Formula	Space group	Case	Functional	Remark	Result	lab value
Mg₄GaAl₃Cr₄S₁₆	P2/m, no. 10	(100) face	r²SCAN	may be polar	specific surface energy 0.84 J/m^2	-
ZnCN₂	I-42d, no. 122	Cl at an interstitial site	the study of a defect (r2SCAN, against HSE06's band edges, with one trapped carrier's self-interaction removed)	-	defect formation energy E_f (EF at midgap, most favorable chemical potentials) 2.65 eV; formation energy of the interstitial with the Fermi level at midgap, referenced to the pure element 0.37 eV	-
ordered GeSe₀.₂₅S₀.₇₅	P-1, no. 2	-	r2SCAN+D4	-	exfoliation energy (E_exf) 26.7 meV Å⁻²; IP of the freestanding monolayer 5.297 eV; net sheet magnetisation of a free-standing layer 0 μB per nm²; computed smallest direct bandgap minus fundamental bandgap of an isolated layer 0.03 eV; computed band gap shift of the free-standing single layer relative to the bulk 0.69 eV	-
Ca₂RuSi₂	C2/m, no. 12	-	r2SCAN, harmonic	-	r2SCAN-calculated lowest optical vibrational frequency at Γ (minus sign for imaginary modes) 113 cm⁻¹; r2SCAN frequency of the highest-lying Γ phonon before the LO-TO correction 362 cm⁻¹; lowest cell-doubling phonon frequency (r2SCAN, negative if imaginary) 53 cm⁻¹; frequency of the leading phonon instability in r²SCAN (negative, 0 if no mode is unstable) 0 cm⁻¹; maximum phonon wavenumber at the r2SCAN level 383 cm⁻¹; ⟨ωph⟩ (r2SCAN) 211 cm⁻¹	-
SrZn₄O₅	P6₃mc, no. 186	-	r2SCAN, without spin-orbit coupling, over all directions	-	effective mass of electrons 0.26 m_e	-
ZrTe₅	Cmcm, no. 63	-	r2SCAN+D4	-	heat of formation -0.58 eV atom⁻¹	-
LaCu₅Sn	P6₃/mmc, no. 194	(10-10) face	r²SCAN	on (10−10), next to Cu and La	energy of dissociatively adsorbed H₂ with adjacent fragments, using the r²SCAN functional -0.71 eV	-
Pd₆CuGa₂	P4₂/mnm, no. 136	-	r²SCAN	-	magnetic moment per atom 0.00 μB per atom	-
Ba2AuBi	Fm-3m	-	HSE06	-	computed minimum direct band gap 1.16 eV	-
Mn₃In₂F₈	C2/m, no. 12	-	r2SCAN+U+rVV10	-	heat of formation -2.53 eV atom⁻¹	-
Na₂Nb₄O₁₁	Cc, no. 9	-	HSE06	-	computed minimum direct band gap 4.44 eV	Na2Nb4O11 (C2/c): band gap 3.6 eV (powder)
Hf₃Ge₂	P4/mbm, no. 127	-	r²SCAN	-	elongation of the crystal's equilibrium form 1.01; Wulff shape flatness 1; area fraction of the dominant facet family in the Wulff shape 56 %; area-averaged γ of the equilibrium crystal shape (ECS) 1.925 J/m^2; E_f of a 5 nm nanoparticle -0.476 eV atom⁻¹; Wulff shape sphericity Ψ 0.96	-
chalcopyrite-type NaPN₂	-	(101) face	r2SCAN+rVV10	may be polar	specific surface energy 2.16 J/m^2	-
Sm₃Cu₃Sb₄	I-43d, no. 220	Si at an interstitial site	the study of a defect (r2SCAN, against HSE06's band edges)	-	defect formation energy E_f (EF at midgap, most favorable chemical potentials) 3.50 eV; formation energy of the interstitial with the Fermi level at midgap, referenced to the pure element 3.15 eV	-
Hf14ZrOsO32	P1	-	r²SCAN	-	shear modulus G 103 GPa; E-modulus 266 GPa	-
BaLaGa₃O₇	Cmm2, no. 35	-	HSE06	-	computed minimum direct band gap 5.09 eV; computed Eg (with SOC) 5.07 eV	-
Sc₂SbSe	Pmmn, no. 59	(101) face	r2SCAN+rVV10	-	work function φ 4.27 eV	-
fcc Fe	Fm-3m	(111) surface	RPBE	-	DFT (RPBE) adsorption energy for O* -0.90 eV	-
CaMg₈Pd₄	I4/mmm, no. 139	-	r²SCAN	-	shear modulus G 29 GPa; E-modulus 77 GPa	-
C54 TiSi2	Fddd	(111) surface, slab: large	the study of adsorption in HSE06 (starting from r2SCAN's structures)	-	ΔE_O* (HSE06) -0.85 eV	-
In₂Se	P-3m1, no. 164	-	r2SCAN+rVV10	-	mass per unit volume 6.41 g/cm³; decomposition energy (negative if stable) 49 meV per atom; atomization energy per atom 3.05 eV atom⁻¹; electronic DOS g(EF) 0.29 per eV per atom	In2Se (phase not stated): density 6.17 g/cm³
Ba2La2Se5	Cmce	-	HSE06	-	computed minimum direct band gap 2.17 eV; computed Eg (with SOC) 2.02 eV	-
Cd₄SiS₆	Cc, no. 9	-	r²SCAN	-	mass per unit volume 4.32 g/cm³; decomposition energy (negative if stable) -7 meV per atom; atomization energy per atom 3.24 eV atom⁻¹	density 4.41 g/cm³ (monoclinic, direct density measurement)
ThGeO4	I41/a	-	r2SCAN+rVV10	-	cell volume per atom 12.7 A^3/atom	ThGeO4 (I41/amd): volume 14.24 Å³/atom (diffraction)
Ta4NiGa	P4/mcc	-	r²SCAN	-	shear modulus G 133 GPa; E-modulus 330 GPa	-
Mg₂HfIr₃	Cmmm, no. 65	(010) face	r²SCAN	-	specific surface energy 2.14 J/m^2	-
Zr₃Ru₃Ge₂B	P-62m, no. 189	(11-21) face	r²SCAN	-	specific surface energy 1.98 J/m^2	-
CaGeO₃	P2₁/c, no. 14	-	r²SCAN	-	shear modulus G 34 GPa; E-modulus 90 GPa	CaGeO3 (perovskite, Pnma): shear modulus 109 GPa (isotropic aggregate)
ZnAu2O4	I41/amd	(001) surface	PBEsol	-	work function φ 6.21 eV	-
InGe₂Bi	I-42d, no. 122	compare: elements	RPBE	-	bandgap computed using the RPBE functional 0.00 eV	-
Sc₈Ni₂Ru	C2/m, no. 12	-	r²SCAN	-	mass per unit volume 4.44 g/cm³; decomposition energy (negative if stable) -2 meV per atom; atomization energy per atom 4.67 eV atom⁻¹; electronic DOS g(EF) 1.10 per eV per atom	-
YBi7V24O72	C2	-	r²SCAN	-	heat of formation -2.33 eV atom⁻¹	-